DFT results

1. tetragonal RbZn4As3 (P4/mmm): B3LYP calculated widest gap in the density of states around EF 1.015 eV, calculated HOMO-LUMO gap 1.015 eV; vs expt.: band gap 0.58 eV (polycrystal, Arrhenius fit of intrinsic resistivity above 595 K)